Calculated properties

Crystal & Space group & System & experimental value & Theory & Result \\
\hline
SnO (tin(II) oxide) & - & sheet, in-plane uniaxial ε = +2%, ⊥ shortest lattice translation & - & WC & hole mass (harmonic mean over directions) 0.956 m_e; energy relative to the unstrained cell 0.023 meV/atom; uniaxial stress, positive in tension 0.090 N/m \\
Ca2GeO4 & Pbam & - & Ca2GeO4 (Pnma): volume 14.46 Å³/atom (295 K, diffraction) & MACE-MPA-0 (machine-learned potential) & volume 12.3 Å³/atom \\
Pt$_{3}$SeS$_{5}$ & P3m1, #156 & (0001)-plane biaxial strain: +3% & - & rev-vdW-DF2 & energy relative to the unstrained cell 20.52 meV/atom; mean in-plane stress, positive in tension 5.944 GPa \\
CaHfRu$_{4}$Ge$_{4}$ & C2/m, #12 & +3.6% [001]/[010] shear strain & - & PBE & mean distance to the nearest neighbour 2.548 Å; shortest distance from Hf to its first shell of neighbours 3.150 Å; longest distance from Hf to its first shell of neighbours 3.592 Å \\
LaSc$_{2}$BiO$_{6}$ & R32, #155 & - & - & PBE & formation energy -2.88 eV/atom \\
SnGe2N4 & R3m & - & - & WC & formation energy -0.11 eV/atom \\
ZrNbCN & P4/mmm, #123 & (001)-plane biaxial strain: +3.6% & - & PBEsol & density of states within about 0.2 eV of the Fermi level 0.378 states/eV per atom; mean Fermi velocity 7.611 10⁵ m/s; energy relative to the unstrained cell 61.03 meV/atom; mean in-plane stress, positive in tension 21.67 GPa \\
Ge2SSe & Pmc21 & -1.5% biaxial strain in the (001) plane & - & rev-vdW-DF2 & lattice constant a 3.730 Å; lattice constant b 4.286 Å; lattice constant c 10.83 Å; density 4.918 g/cm³; mean distance to the nearest neighbour 2.482 Å; shortest distance from S to its first shell of neighbours 2.441 Å \\
Ca$_{2}$Mg$_{4}$AsBi$_{3}$ & P3m1, #156 & - & - & PET-OMAD-S (machine-learned potential) & formation energy -0.64 eV/atom \\
Nb$_{2}$Se$_{5}$ & I4/mmm, #139 & at 2 GPa & - & SevenNet-0 (machine-learned potential) & volume 39.2 Å³/atom \\
γ-tritin tetranitride & - & at 9 GPa & Sn3N4 (γ, spinel, Fd-3m) at ambient pressure: band gap 1.6 eV (direct, approximate) & HSE06@PBE & calculated band gap 2.00 eV \\
CsCl-type MgPd & - & under uniaxial strain of +2% in the [001] direction & - & PET-MAD-S 1.6 (machine-learned potential) & lowest optical phonon at the zone centre (negative if imaginary) 237.5 cm⁻¹ \\
ordered Cd$_{0.875}$Hg$_{0.125}$S & Cm, #8 & - & - & PBEsol & formation energy -0.56 eV/atom \\
ordered In$_{0.5}$Ga$_{0.5}$S$_{0.5}$Se$_{0.5}$ & - & sheet, biaxial strain ε$_{∥}$ = +1.5% & - & PBE & calculated smallest direct gap 1.354 eV \\
ordered In$_{1.5}$Al$_{0.5}$O$_{3}$ & R3, #146 & +4.5% [11$\bar{2}$0]/[0001] shear strain & - & PBE & mean electron effective mass 0.19 m_e \\
PdCuSn$_{2}$ & P$\bar{3}$m1, #164 & - & - & SevenNet-0 (machine-learned potential) & bulk modulus 90 GPa \\